Calculated properties

Formula  Symmetry  System  expt.  Theory  Remark  Result
HgMgTe2  P-4m2, No. 115  neutral point defect Li(i), 32-atom cell  -  HSE06  -  computed maximum bandgap in the neighbourhood of the Fermi energy 1.296 eV; computed energy gap between occupied and unoccupied states 0.000 eV
reidite (zirconium orthosilicate)  -  point defect Ru(Zr), 1 in 4  undoped ZrSiO4 (amorphous): band gap = 6.0 eV  evGW@r2SCAN  doubtful  computed maximum bandgap in the neighbourhood of the Fermi energy 2.483 eV
AlCd2AgS4  I-42m, No. 121  point defect Hg(Al), 1 in 4  -  RS-DDH  -  computed maximum bandgap in the neighbourhood of the Fermi energy 1.658 eV; computed energy gap between occupied and unoccupied states 0.000 eV; maximum spin magnetic moment on a single atom 0.149 Bohr magnetons
wolframite-type magnesium molybdate  -  point defect Pb(Mg), 1 in 4  undoped MgMoO4 (C2/m): band gap = 4.97 eV (single crystal, optical absorption edge)  HSE06  -  computed maximum bandgap in the neighbourhood of the Fermi energy 2.739 eV; computed energy gap between occupied and unoccupied states 2.739 eV
Mo4S2Se5Te  Pm, No. 6  neutral point defect Te(Mo) (next to 1 S, 3 Se and 2 Te), 24-atom cell  -  HSE06+D3(BJ)  -  computed maximum bandgap in the neighbourhood of the Fermi energy 0.501 eV; computed energy gap between occupied and unoccupied states 0.501 eV
calcium tungsten oxide (CaWO4)  I4_1/amd, No. 141  point defect Ta(W), 1 in 6  -  PBEsol  -  computed maximum bandgap in the neighbourhood of the Fermi energy 4.312 eV; computed energy gap between occupied and unoccupied states 0.072 eV
V3Ba2O9  P2_1, No. 4  point defect Bi(V) (site 3 of 3), 1 in 6  -  SOGGA  -  computed maximum bandgap in the neighbourhood of the Fermi energy 1.222 eV; computed energy gap between occupied and unoccupied states 1.222 eV
SnMnLi2Se4  I-4, No. 82  neutral point defect V(Sn), 32-atom cell  undoped SnMnLi2Se4 (orthorhombic): band gap = 2.03 eV  HSE06  -  computed maximum bandgap in the neighbourhood of the Fermi energy 0.822 eV; computed energy gap between occupied and unoccupied states 0.470 eV; cell spin magnetic moment 0.000 Bohr magnetons; maximum spin magnetic moment on a single atom 4.348 Bohr magnetons
ZnCuCsSe2  Cmme, No. 67  point defect S(Se), 25% S  -  GW (G0W0@PBEsol)  -  computed maximum bandgap in the neighbourhood of the Fermi energy 3.021 eV; computed energy gap between occupied and unoccupied states 3.021 eV
PtSrH4  Immm, No. 71  point defect Ag(Pt), 1 in 6  -  PBEsol  -  computed maximum bandgap in the neighbourhood of the Fermi energy 1.343 eV; computed energy gap between occupied and unoccupied states 0.000 eV
Y2Sc4O9  Cm  neutral Sc-on-Y antisite (site 2 of 2), 30-atom cell  -  r2SCAN  -  computed maximum bandgap in the neighbourhood of the Fermi energy 4.107 eV; computed energy gap between occupied and unoccupied states 4.107 eV
Cd6Se5Te  Pm  -  -  HSE06  -  computed maximum bandgap in the neighbourhood of the Fermi energy 1.201 eV; computed energy gap between occupied and unoccupied states 1.201 eV
germanium(IV) sulfide (GeS2)  P4_2/nmc, No. 137  point defect Si(Ge), 1 in 8  undoped GeS2 (amorphous): optical gap = 3.07 eV (298 K, Tauc gap)  evGW@r2SCAN  -  computed maximum bandgap in the neighbourhood of the Fermi energy 3.124 eV; computed energy gap between occupied and unoccupied states 3.124 eV
NiSeO4  Cmcm  Te substituting for Se, 1 in 6  -  r2SCANh  -  computed maximum bandgap in the neighbourhood of the Fermi energy 3.168 eV; computed energy gap between occupied and unoccupied states 3.168 eV; cell spin magnetic moment 12 Bohr magnetons; maximum spin magnetic moment on a single atom 1.747 Bohr magnetons
delafossite LaCuO2  R-3m  -  -  SOGGA  -  computed maximum bandgap in the neighbourhood of the Fermi energy 2.368 eV; computed energy gap between occupied and unoccupied states 2.368 eV
CsK2Br3  P-3m1  neutral Br vacancy (next to 3 Cs and 3 K), 24-atom cell  -  HSE06  -  computed maximum bandgap in the neighbourhood of the Fermi energy 4.205 eV; computed energy gap between occupied and unoccupied states 0.312 eV; cell spin magnetic moment 1 Bohr magnetons; maximum spin magnetic moment on a single atom 0.021 Bohr magnetons
Sn3VS6Se2  Cm, No. 8  neutral point defect Vac(Sn) (next to 4 S and 2 Se), 24-atom cell  -  CAM-B3LYP  -  computed maximum bandgap in the neighbourhood of the Fermi energy 3.884 eV; computed energy gap between occupied and unoccupied states 3.884 eV; cell spin magnetic moment 0.000 Bohr magnetons; maximum spin magnetic moment on a single atom 0.005 Bohr magnetons
8H-silicon carbide  -  point defect Pb(Si) (site 2 of 4), 3.12% Pb  undoped SiC (8H, P63mc): band gap = 2.86 eV (indirect, exciton gap)  PBEsol  -  computed maximum bandgap in the neighbourhood of the Fermi energy 1.411 eV; computed energy gap between occupied and unoccupied states 1.411 eV
Zr2HfS4Se2  P-3m1, No. 164  neutral point defect S(Se), 36-atom cell  -  HISS+SOC  -  computed maximum bandgap in the neighbourhood of the Fermi energy 1.482 eV; computed energy gap between occupied and unoccupied states 1.482 eV
NiAs-type magnesium selenide  P6_3/mmc, No. 194  neutral point defect Se(i), 36-atom cell  undoped MgSe (zinc blende, F-43m): band gap = 4.05 eV (300 K)  LDA  -  computed maximum bandgap in the neighbourhood of the Fermi energy 2.084 eV; computed energy gap between occupied and unoccupied states 2.084 eV
Ge5Si7  Pm, No. 6  point defect P(Si) (site 3 of 7), 1 in 14  -  GFN1-xTB (tight binding)  -  computed maximum bandgap in the neighbourhood of the Fermi energy 0.266 eV; computed energy gap between occupied and unoccupied states 0.000 eV
AlCoIrTa  R3m, No. 160  neutral point defect Co(Ir), 32-atom cell  -  r2SCAN  -  computed maximum bandgap in the neighbourhood of the Fermi energy 0.527 eV; computed energy gap between occupied and unoccupied states 0.527 eV
LaF2I  R-3m, No. 166  neutral point defect V(La), 32-atom cell  -  r2SCAN  -  computed maximum bandgap in the neighbourhood of the Fermi energy 2.148 eV; computed energy gap between occupied and unoccupied states 0.000 eV
MgZn5S5Se  P3m1  neutral S vacancy (site 3 of 5), 36-atom cell  -  HSE06  -  computed maximum bandgap in the neighbourhood of the Fermi energy 2.580 eV; computed energy gap between occupied and unoccupied states 2.580 eV
LaCaPTe  R3m, No. 160  -  -  BEEF-vdW  -  computed maximum bandgap in the neighbourhood of the Fermi energy 1.022 eV; computed energy gap between occupied and unoccupied states 1.022 eV
ilmenite-type ZnSnO3  R-3  V substituting for Zn, 12.5% V  undoped ZnSnO3 (R-3): optical gap = 3.7 eV (at an unstated temperature, by optical absorption)  PBEsol  doubtful: the moment doesn't fit the electron count, so bands are partly filled on this k-mesh  computed maximum bandgap in the neighbourhood of the Fermi energy 1.481 eV; computed energy gap between occupied and unoccupied states 0.000 eV
anti-ReO3 cuprous nitride  -  -  optical gap = 1.92 eV (anti-ReO3, UV-vis absorption)  WC  -  computed maximum bandgap in the neighbourhood of the Fermi energy 1.064 eV; computed energy gap between occupied and unoccupied states 1.064 eV
CaBa2S3  P-3m1, No. 164  point defect As(S) (next to 3 Ba and 3 Ca), 1 in 12  -  B3LYP  doubtful  computed maximum bandgap in the neighbourhood of the Fermi energy 1.372 eV
lead titanium oxide (PbTiO3)  P2_1/m, No. 11  -  -  r2SCAN  -  computed maximum bandgap in the neighbourhood of the Fermi energy 3.388 eV; computed energy gap between occupied and unoccupied states 3.388 eV
K2NiF4-type C2S  I4/mmm, No. 139  vanadium atom occupying a Ca lattice site, 1 in 10  -  PBEsol  doubtful  computed maximum bandgap in the neighbourhood of the Fermi energy 2.345 eV
AlGaIn6N8  P3m1, No. 156  -  -  HSE06@PBE  -  computed maximum bandgap in the neighbourhood of the Fermi energy 1.316 eV; computed energy gap between occupied and unoccupied states 1.316 eV
barium titanium oxide (BaTiO3)  Amm2, No. 38  -  BaTiO3 (P4mm): band gap = 3.3 eV  r2SCAN+rVV10  -  computed maximum bandgap in the neighbourhood of the Fermi energy 2.571 eV; computed energy gap between occupied and unoccupied states 2.571 eV